Calculated properties

tetragonal LiInO (space group P4/mmm, #123), (110)-plane biaxial strain: +4.5% / WC / density of states within about 0.2 eV of the Fermi level 0.174 states/eV per atom / mean Fermi velocity 6.706 10⁵ m/s
ZrVO4 (space group Pmc21), no spin / PBE (remark: doubtful: it includes the strain energy of another functional's geometry) / energy relative to the ferromagnetic start 195.4 meV per V atom
Mo3Ru3Al5 (space group Cm), -2.4% biaxial strain in the (001) plane / PBEsol / density of states within about 0.4 eV of the Fermi level 0.700 states/eV per atom / energy relative to the unstrained cell 14.13 meV/atom / mean in-plane stress, positive in tension -6.761 GPa
trigonal SnMnN2 (space group P3m1, #156) / LDA / density of states within about 0.2 eV of the Fermi level 0.597 states/eV per atom / mean Fermi velocity 3.034 10⁵ m/s / spin polarisation near the Fermi level -19.71 % / largest spin moment on one atom 1.691 μB
tetragonal TiZrBa2O6 (space group P4/mmm, #123), input structure in space group P4mm / RPBE (remark: doubtful: it includes the strain energy of another functional's geometry) / energy relative to the P4/mmm structure 0.18 meV/atom
Cu2CoSnSe4 (space group Fmm2), +3% uniaxial strain along [001], other dimensions held / PBEsol / density of states within about 0.4 eV of the Fermi level 0.496 states/eV per atom / largest spin moment on one atom 1.851 μB / energy relative to the unstrained cell 4.819 meV/atom / uniaxial stress, positive in tension 2.413 GPa
rhombohedral AlIn2ScO6 (space group R3, #146), ε = +3% along [1-100], all other strain components zero / PBEsol (remark: doubtful: the differences between the cells may be largely numerical noise or rounding) / mean electron effective mass 0.31 electron masses
wurtzite gallium monoarsenide (space group P6_3mc, #186) / LDA / elastic constant C33 163.7 GPa / elastic constant C44 35.30 GPa / Poisson's ratio (Hill average) 0.259 / Vickers hardness (empirical estimate) 6.606 GPa / longitudinal speed of sound in a polycrystal 4.996 km/s / transverse speed of sound in a polycrystal 2.851 km/s [measured: GaAs (F-43m): Poisson's ratio 0.24, microindentation hardness 7.5 GPa, longitudinal speed of sound 5.24 km/s, transverse speed of sound 3.35 km/s (300 K)]
trigonal mercury monoxide (HgO) (space group P3_221, #154), (0001)-plane biaxial strain: +0.75% / GW (G0W0@PBE) / computed band gap 2.2 eV [measured: unstrained HgO (Pnma): band gap 1.9 eV (powder)]
cubic iron platinum (FePt) (space group Pm-3m, #221) / r2SCAN (remark: not the ground state) / formation energy -0.2 eV per atom [measured: FePt (P4/mmm): formation enthalpy -46 kJ/mol (high-temperature direct synthesis calorimetry)]
monoclinic NiCo3Si8 (space group C2/m, #12), uniaxial [100] strain of +1% / PBE / lattice constant a 12.73 Å / lattice constant b 3.790 Å / lattice constant c 6.547 Å / density 4.917 g/cm³ / mean distance to the nearest neighbour 2.318 Å / shortest distance from Si to its first shell of neighbours 2.309 Å
hexagonal Al3Hf3C5 (space group P6_3/mmc, #194), (0001)-plane biaxial strain: +1% / PET-OMAD-S (machine-learned potential) / energy relative to the unstrained cell 3.421 meV/atom / mean in-plane stress, positive in tension 4.603 GPa
In2S3 (space group R-3c), +2.4% biaxial strain in the (0001) plane, other dimensions held / PBE (remark: without LO-TO splitting) / highest zone-center phonon frequency 290 cm⁻¹ [measured: unstrained In2S3 (beta, I41/amd): highest zone-centre phonon 368 cm⁻¹ (300 K, Raman)]
V2SeTe3 (space group P-3m1) / LDA / net magnetic moment 0.2 μB per atom
monoclinic Hf2VS2Se4 (space group C2/m, #12) / r2SCAN (remark: doubtful: it includes the strain energy of another functional's geometry) / formation energy -1.3 eV per atom
orthorhombic GeHf2O6 (space group C222, #21) / PBEsol / mean electron effective mass 0.63 electron masses
defect chalcopyrite zinc selenogallate (space group I-4, #82) / PBEsol / formation energy -0.6 eV per atom
tetragonal titanium(IV) oxide (TiO2) (space group P4_2/nmc, #137) / PBE / volume 10 Å³ per atom [measured: TiO2 (P42/mnm): volume 10.38 Å³/atom (diffraction)]
Sn2WS6, two-dimensional crystal / PBE / work function 6.1 eV
hexagonal CoSb6Te2 (space group P-62m, #189) / r2SCAN / volume 27 Å³ per atom
TiW (space group Cmmm), -1.5% uniaxial strain along [010] / PBEsol / lattice constant a 3.153 Å / lattice constant b 4.436 Å / lattice constant c 4.453 Å / density 12.35 g/cm³ / mean distance to the nearest neighbour 2.721 Å / shortest distance from Ti to its first shell of neighbours 2.721 Å
tetragonal NiFeMn2 (space group P4/mmm, #123) / PBE / volume 12 Å³ per atom
monoclinic GaAuI4 (space group C2/m, #12), at a pressure of 3 GPa / PBE+D3(BJ) (remark: doubtful) / lattice constant a 13.21 Å / lattice constant c 7.157 Å / mean distance to the nearest neighbour 2.649 Å
YGaAl4N6 (space group Cm), on the lattice of ScGaAl4N6 / PBE (remark: doubtful) / hole mass (harmonic mean over directions) 2.540 m_e
rhombohedral Fe2BiScO6 (space group R3, #146) / PBEsol (remark: doubtful) / mean electron effective mass 4.02 electron masses
rhombohedral ZnHgSTe (space group R3m, #160), at a pressure of 8 GPa / PBE0 / computed smallest direct gap 1.389 eV
tin(II) oxide (SnO), two-dimensional crystal / LDA / ionization potential 5.8 eV
hexagonal VAgLi2O4 (space group P-6m2, #187) / PBEsol / formation energy -1.6 eV per atom
trigonal Al3In5N4P4 (space group P3m1, #156) / LDA (remark: doubtful: it includes the strain energy of another functional's geometry) / formation energy -0.3 eV per atom
rhombohedral Ta8C5 (space group R-3m, #166) / WC / computed band gap 0.0 eV
orthorhombic Ni5CuPtMn (space group Pmmm, #47) / SevenNet-0 (machine-learned potential) / formation energy 0.0 eV per atom
tetragonal BaTiO3 (space group P4mm), +1% biaxial strain in the (110) plane / BLYP (remark: doubtful: it relaxed to a cell whose proportions differ from the given one's by over 8%) / computed smallest direct gap 2.373 eV [measured: unstrained BaTiO3 (tetragonal, P4mm): smallest direct gap 3.05 eV (single crystal, 298 K, from k^2 extrapolation, optical absorption edge)]